Calculated properties

## Ba2VO3 [C2/m]
HISS results
calculated band-gap energy: 2.69 eV

## indium gallium aluminum arsenide In₂Ga₂Al₃As₇ [#160]
HSE06 results
calculated band-gap energy: 1.11 eV

## strontium platinum fluoride SrPtF₆ [#225], +4.5% biaxial strain in the (001) plane, other dimensions held
HSE06 results
calculated band-gap energy: 4.73 eV

## BaCaMg₄Bi₄ intermetallic [#67]
HSEsol results
calculated band-gap energy: 0.41 eV

## TaSn3Se8 [P-3m1]
HSE06+D3(BJ) results
calculated band-gap energy: 0.00 eV

## Zr3PtPdNiAl3 [P-6]
HSE06 results
calculated band-gap energy: 0.00 eV

## SnMo2S3Se3 [P3m1]
HSE12 results
calculated band-gap energy: 0.00 eV

## magnesium lanthanum tantalum oxide Mg₂LaTaO₆ [#148], +1% uniaxial strain along [11-20]
DD-RSH-CAM results
calculated band-gap energy: 7.05 eV

## rubidium silver hafnium selenide Rb₂Ag₂HfSe₄ [#21]
PBEsol results
calculated band-gap energy: 1.54 eV

## fcc Rn
r²SCAN+D4+SOC results
calculated band-gap energy: 4.40 eV

## AlGaP₂Te₄Se₄ [#1], +1% uniaxial strain along [100], other dimensions held
HISS results
calculated band-gap energy: 1.78 eV

## W₄AlGeC₂ [#187]
mBEEF results
calculated band-gap energy: 0.00 eV

## Li₄Si₂S₅O [#8]
RS-DDH+SOC results
calculated band-gap energy: 3.07 eV

## Zr2Au4Cd3 [C2/m]
vdW-DF3-opt1 results
calculated band-gap energy: 0.00 eV

## Sc₂O₂Se [#71]
HSE06 results
calculated band-gap energy: 3.18 eV

## CdSnBi2 [Fm-3m], at 1.5 GPa
HSEsol results
calculated band-gap energy: 0.00 eV

## InGaTeS [#6], Pm order with 100% unlike pairs
TASK results
calculated band-gap energy: 1.50 eV

## Ba₂SrY₃Ag₃In₃ [#44]
OFR2 results
calculated band-gap energy: 0.00 eV

## W₃Mo₃Ni₂ intermetallic [#99]
LDA results
calculated band-gap energy: 0.00 eV

## PtCu intermetallic [#221]
HSE06 results
calculated band-gap energy: 0.00 eV

## hafnium tin oxide Hf₂SnO [#43], at 2 GPa
PBEsol results
calculated band-gap energy: 0.00 eV

## lead mercury selenide Pb₃HgSe₄ [#123]
r²SCAN+rVV10 results
calculated band-gap energy: 0.00 eV

## Zr₃Ni₄Zn₂ intermetallic [#12]
HSE06 results
calculated band-gap energy: 0.00 eV

## HfZr2Pt4Sb4 [I-42m]
HSE06 results
calculated band-gap energy: 1.34 eV

## stannous telluride (SnTe) [#62], +1% uniaxial strain along [010], other dimensions held
r²SCAN+rVV10 results
calculated band-gap energy: 0.40 eV
experiment: unstrained SnTe (NaCl type, Fm-3m): band gap = 0.3 eV

## Mo₂Co₅Ni intermetallic [#38]
HSE06 results
calculated band-gap energy: 0.00 eV

## ceria (CeO2) [Fm-3m]
rVV10+U results
calculated band-gap energy: 2.21 eV
experiment: band gap = 3.23 eV (fluorite, diffuse reflectance)

## CrB-type manganese monoboride, +0.8% biaxial strain in the (010) plane
HSE06 results
calculated band-gap energy: 0.00 eV
experiment: unstrained MnB (Pnma): band gap = 0 eV (a metal, no gap)

## nickel thioindate (NiIn₂S₄) [#82]
vdW-DF2 results
calculated band-gap energy: 0.00 eV

## hafnium tantalum aluminum carbide Hf₃TaAl₂C₂ [#164]
PBEsol results
calculated band-gap energy: 0.00 eV

## kagome iron monogermanide, +2.4% uniaxial strain along [11-20], other dimensions held
r2SCAN results
calculated band-gap energy: 0.00 eV
experiment: unstrained FeGe (hexagonal kagome (CoSn type), P6/mmm): band gap = 0 eV (metallic, no gap)

## TaNbC2 [P-6m2], at 5 GPa
PBEsol+DMFT results
calculated band-gap energy: 0.00 eV